Simulation summary

Compound & Symmetry & System & Theory & Remark & Result & measured \\
\hline
Pb1 S4 Sr3 & Pm-3m & - & GGA-PBEsol & - & bulk modulus 55 GPa & - \\
As1 B2 Sb1 & P-4m2 & under +1.5% shear between [100] and [001] & r²SCAN & - & mean distance to the nearest neighbour 2.141 Å; shortest distance from As to its first shell of neighbours 2.108 Å; longest distance from As to its first shell of neighbours 2.130 Å & - \\
Cd2Ga2O5 & R3m & - & r2SCAN+D3(BJ) & - & volume 12.4 Å³/atom & - \\
Ag10 Au1 Pt1 & Fmmm & (100) biaxial strain, ε = +1.5% & HSE & - & calculated band gap 0.00 eV & - \\
Si6 Ti2 Zr1 & C222 & - & r2SCAN+rVV10 & - & volume 14.8 Å³/atom & - \\
Ba2AuAs & R3m & - & r²SCAN & - & volume 38.2 Å³/atom & - \\
Mg2 S5 Te1 Zn4 & P3 & - & r²SCAN & - & electron effective mass 0.20 m_e & - \\
Pd4GeSi & P4/mmm & - & GGA-PBEsol & - & resistivity at 300 K 7.1 μΩ cm & - \\
Ba3 O8 Sr1 & Immm & - & MACE-MPA-0+D3(BJ) (machine-learned potential) & doubtful: the cell and its end members may not have kept one structure & energy of mixing from BaO2 and SrO2 in the I4/mmm structure 12.74 meV/atom & - \\
Al2 Ga1 Sb3 & I-4m2 & - & HSE & - & volume 29.2 Å³/atom & - \\
Ti2Ag & I4/mmm & -0.5% uniaxial strain along [001] & r²SCAN & without LO-TO splitting & highest zone-center phonon 296 cm-1 & - \\
Be2CuScTe4 & I-42m & - & GAM & - & mean electronic relative permittivity 9.152; long-wavelength refractive index (mean over directions) 3.025 & - \\
Ge1 Sn1 & P3m1 & at a pressure of 4.5 GPa & HSE & - & density of states within about 0.2 eV of the Fermi level 0.068 states/eV per atom & - \\
ZrNbAl & P63/mmc & - & SevenNet-l3i5 (machine-learned potential) & without LO-TO splitting & highest zone-center phonon 338 cm-1 & - \\
Nb1 Ni8 V3 & Immm & - & r²SCAN & - & volume 11.7 Å³/atom & - \\
Al3 B1 Sb4 & R3m & - & r2SCAN+rVV10 & - & calculated band gap 0.00 eV & - \\
ScZrZn2 & Fm-3m & - & vdW-DF-cx & - & density of states within about 0.2 eV of the Fermi level 0.933 states/eV per atom; mean Fermi velocity 2.536 10⁵ m/s & - \\
alpha-As₂Se₃ & - & -1% [001] uniaxial strain & HSE06+D3(BJ) & - & lowest optical phonon at the zone centre (negative if imaginary) 24.85 cm⁻¹ & - \\
N3 V1 Zn2 & Cmc2₁ & with the lattice vectors of Zn₂TaN₃ & MN12-SX & - & calculated smallest direct gap 2.645 eV & N3 V1 Zn2 (alloy, P63mc): band gap 2.15 eV (film, optical transmittance edge) \\
Br2 Ca1 Hg1 & R-3m & - & PET-OMat-S (machine-learned potential) & - & volume 41.6 Å³/atom & - \\
Cd1 S1 Se5 Zn5 & Pm & with the lattice vectors of MgZn₅SSe₅ & LDA & - & calculated band gap 0.99 eV & - \\
As4SOSe4 & Cm & - & rSCAN & doubtful: it includes the strain energy of another functional's geometry & energy of mixing from As2SSe2 and As2OSe2 in the C2/m structure 21.82 meV/atom & - \\
Cs1 S2 Sc1 & P6₃/mmc & - & revTPSS & - & calculated band gap 1.78 eV & - \\
Au1 Hf1 Pd1 Pt1 & I-4m2 & with the lattice vectors of HfPtPdCu & GGA-PBEsol & - & lowest optical phonon at the zone centre (negative if imaginary) 134.6 cm⁻¹ & - \\
Al1 Fe8 & I4/mmm & - & PBEsol+DMFT & - & largest lasting moment of a d shell in the paramagnet 2.027 μB; largest instantaneous moment of a d shell 2.471 μB & - \\
Cr2 Ta1 & Fd-3m & (111) biaxial strain, ε = +2.25% & optB88-vdW & - & density of states within about 0.2 eV of the Fermi level 1.060 states/eV per atom; energy relative to the unstrained cell 12.84 meV/atom; mean in-plane stress, positive in tension 6.617 GPa & - \\
Bi2 O8 Sc1 Y1 & P2 & - & MACE-MPA-0 (machine-learned potential) & - & transverse speed of sound in a polycrystal 2.722 km/s; elastic Debye temperature 376.9 K & - \\
Pt1 V6 Zn1 & Pm-3 & - & GGA-PBEsol & doubtful & electron-phonon coupling constant λ 0.961; electrons' mean free path at 300 K 1.179 nm & - \\
C4 Ti2 V3 & C2/m & at a pressure of 12 GPa & HISS & - & calculated band gap 0.00 eV & - \\
LiHgBr3 & C2/m & +0.5% biaxial strain in the (001) plane & PBEsol+D3(BJ) & - & volume 26.3 Å³/atom & - \\
CaGa2SiN4 & I-42m & at 3 GPa & r²SCAN & - & lowest optical phonon at the zone centre (negative if imaginary) 201.5 cm⁻¹; mean electronic relative permittivity 5.332; long-wavelength refractive index (mean over directions) 2.309; birefringence (extraordinary less ordinary index) -0.060 & - \\
Ga1 Nb2 P1 & R-3m & with the lattice vectors of Zr₂GaP & GGA-PBEsol & without LO-TO splitting & highest zone-center phonon 371 cm-1 & - \\